Calculated properties

We ran DFT-r2SCAN on PtNi2Al (space group I-4m2) and found that its magnetic moment is 0.2 μ_B/atom. We ran MS2 on VTa3 (space group P4/mmm) and found that its mean atomic volume is 17 A^3/atom. When Sr2MnWO6 (space group I4/m) is calculated with r2SCAN+rVV10 (remark: not the ground state), the maximum local spin moment is 4.296 μ_B. In experiments on Sr2MnWO6 (P21/c), the ordered moment is 4.54 μB (for Mn, 2.4 K, neutron powder diffraction). We ran DFT-HSE06 on 2H-molybdenum ditelluride (space group P63/mmc) and found that its calculated minimum vertical band gap is 1.407 eV. In the lab, it shows a smallest direct gap of 1.06 eV (spectroscopic ellipsometry).